Computed values

Formula  Symmetry  System  Method  Result  expt.
As2CrMnNi2  #189  -  PBEsol  lattice constant a 6.096 Å; lattice constant c 7.136 Å; density 8.116 g/cm³; mean distance to the nearest neighbour 2.373 Å; shortest distance from Mn to its first shell of neighbours 2.486 Å; longest distance from Mn to its first shell of neighbours 2.801 Å  -
ordered NiS0.5Te0.5  #160  -1.2% biaxial strain in the (0001) plane  PBE+D3(BJ)  lattice constant a 3.533 Å; lattice constant c 18.26 Å; density 6.992 g/cm³; mean distance to the nearest neighbour 2.309 Å; shortest distance from Ni to its first shell of neighbours 2.159 Å; longest distance from Ni to its first shell of neighbours 2.464 Å  -
AsCa6N2Sb  #225  -  PBE  lattice constant a 9.647 Å; density 3.441 g/cm³; mean distance to the nearest neighbour 2.612 Å; shortest distance from As to its first shell of neighbours 3.411 Å; longest distance from As to its first shell of neighbours 3.411 Å  -
ordered K0.5Li0.5Te  #194  at 1.5 GPa  PBE  lattice constant a 4.809 Å; lattice constant c 13.20 Å; density 3.785 g/cm³; mean distance to the nearest neighbour 2.998 Å; shortest distance from Li to its first shell of neighbours 3.100 Å; longest distance from Li to its first shell of neighbours 3.100 Å  -
4H-S2Sn  -  -  PBE+D3(BJ)  lattice constant a 3.666 Å; lattice constant c 11.64 Å; density 4.482 g/cm³; mean distance to the nearest neighbour 2.582 Å  a = 3.645 Å (4H); S2Sn (P-3m1): density 4.49 g/cm³
HfN5NbTi3  #160  +1% biaxial strain in the (0001) plane  PBE  lattice constant a 3.105 Å; lattice constant c 37.37 Å; density 7.745 g/cm³; mean distance to the nearest neighbour 2.166 Å; shortest distance from Hf to its first shell of neighbours 2.218 Å; longest distance from Hf to its first shell of neighbours 2.224 Å  -
ordered W0.5Mo0.5N  #164  +2% biaxial strain in the (11-20) plane  r²SCAN  lattice constant a 2.879 Å; lattice constant c 17.55 Å; density 12.38 g/cm³; mean distance to the nearest neighbour 2.188 Å; shortest distance from N to its first shell of neighbours 2.178 Å; longest distance from N to its first shell of neighbours 2.236 Å  -
GeHf3O8  #65  at 12 GPa  r²SCAN  lattice constant a 6.946 Å; lattice constant b 9.820 Å; lattice constant c 3.463 Å; density 10.35 g/cm³; mean distance to the nearest neighbour 2.088 Å; shortest distance from O to its first shell of neighbours 2.058 Å  -
Ge2TiW  #25  -2.25% uniaxial strain along [001]  r²SCAN  lattice constant a 3.153 Å; lattice constant b 4.103 Å; lattice constant c 4.800 Å; density 10.08 g/cm³; mean distance to the nearest neighbour 2.652 Å; shortest distance from W to its first shell of neighbours 2.643 Å  -
AuCu2Sn  Amm2  +1% biaxial strain in the (001) plane  PBE  lattice constant a 4.396 Å; lattice constant b 6.006 Å; lattice constant c 10.05 Å; density 11.08 g/cm³; mean distance to the nearest neighbour 2.722 Å; shortest distance from Sn to its first shell of neighbours 2.769 Å  -
tetragonal BMo2  -  -2% biaxial strain in the (001) plane  r²SCAN  lattice constant a 5.434 Å; lattice constant c 4.845 Å; density 9.411 g/cm³; mean distance to the nearest neighbour 2.353 Å; shortest distance from Mo to its first shell of neighbours 2.353 Å; longest distance from Mo to its first shell of neighbours 3.045 Å  unstrained BMo2 (I4/mcm): a = 5.543, c = 4.735 Å (experimental value quoted from Kiessling); unstrained BMo2 (tetragonal, I4/mcm): density 9.2 g/cm³ (298 K)
CuZr  #8  -1% biaxial strain in the (010) plane  PBEsol  lattice constant a 6.335 Å; lattice constant b 8.238 Å; lattice constant c 5.330 Å; density 7.687 g/cm³; mean distance to the nearest neighbour 2.622 Å; shortest distance from Zr to its first shell of neighbours 2.692 Å  unstrained CuZr (amorphous, metallic glass): density 7.33 g/cm³
BaPd2As2  P4/mmm  -  PBEsol  lattice constant a 4.328 Å; lattice constant c 5.650 Å; density 7.845 g/cm³; mean distance to the nearest neighbour 2.719 Å; shortest distance from Pd to another atom 2.549 Å  a = 4.344, c = 5.754 Å (CeMg2Si2-type, primitive tetragonal, powder XRD)
GeSiTa  #153  +2% biaxial strain in the (11-20) plane  PBEsol  lattice constant a 4.915 Å; lattice constant c 6.778 Å; density 10.04 g/cm³; mean distance to the nearest neighbour 2.649 Å; shortest distance from Ta to its first shell of neighbours 2.663 Å; longest distance from Ta to its first shell of neighbours 2.912 Å  -
ordered In0.25Al0.75P  #6  at 1.5 GPa  PBEsol  lattice constant a 6.420 Å; lattice constant b 3.905 Å; lattice constant c 6.765 Å; density 3.130 g/cm³; mean distance to the nearest neighbour 2.369 Å; shortest distance from P to its first shell of neighbours 2.324 Å  -
α-Zr  #194  +0.5% uniaxial strain along [0001]  PBE  lattice constant a 3.226 Å; lattice constant c 5.205 Å; density 6.460 g/cm³; mean distance to the nearest neighbour 3.200 Å; shortest distance from Zr to its first shell of neighbours 3.200 Å; longest distance from Zr to its first shell of neighbours 3.226 Å  unstrained Zr (α, hP2, P63/mmc): a = 3.231 Å; unstrained Zr (α, hcp, P63/mmc): density 6.52 g/cm³ (293 K)